Ni5RuSi6 (space group Pmm2, #25) by HSE12s+SOC -> density of states within about 0.4 eV of the Fermi level 0.192 states/eV per atom
TeSbCl (space group P3m1, #156) by r2SCAN+D3(BJ) -> calculated band gap 1.21 eV
IrTa9 (space group C2/m, #12) by DFT (PBEsol) -> density 17.60 g/cm³, mean distance to the nearest neighbour 2.792 Å, lattice constant a 13.75 Å, lattice constant b 4.616 Å, lattice constant c 5.625 Å, β of the conventional cell 105.9 °
Co3CrV4 (space group P4/mmm, #123), under biaxial strain of +2% in the (001) plane by PBEsol+DMFT -> largest lasting moment of a d shell in the paramagnet 0.717 μB, largest instantaneous moment of a d shell 1.960 μB, mass enhancement of the quasiparticles 1.828
CdZn3O4 (space group Cm) by DFT (PBEsol) -> bulk modulus 130 GPa
As4Te3 (space group R-3m, #166), under biaxial strain of -0.8% in the (0001) plane by r2SCAN meta-GGA -> strain normal to the (0001) plane 1.737 %
TiAl2MnO6 (space group R3, #146) by HSE06 hybrid DFT (remark: not the ground state) -> volume 9.5 Å³ per atom
Mg4CaBaSb4 (space group Cmmm, #65) by r2SCAN meta-GGA (remark: doubtful) -> mean electron mass 0.27 electron masses
W4Se3Te5 (space group Cm) by HSE06 hybrid DFT -> calculated band gap 1.24 eV
Zn3Mg3Se5Te (space group P3m1, #156) by r2SCAN meta-GGA -> energy of formation -1.09 eV per atom
LiBGeO4 (space group I-4, #82), under biaxial strain of +1% in the (110) plane by DFT (PBEsol) -> lattice constant c 6.969 Å, density 3.601 g/cm³, mean distance to the nearest neighbour 1.594 Å, shortest distance from Li to its first shell of neighbours 1.993 Å, longest distance from Li to its first shell of neighbours 2.010 Å, strain normal to the (110) plane -0.673 % [experiment: unstrained LiBGeO4 (I-4): a = 4.502, c = 6.901 Å (single crystal, single-crystal XRD)]
CS2 (space group Cmce), at 2 GPa by GW (G0W0@r2SCAN) -> calculated band gap 4.92 eV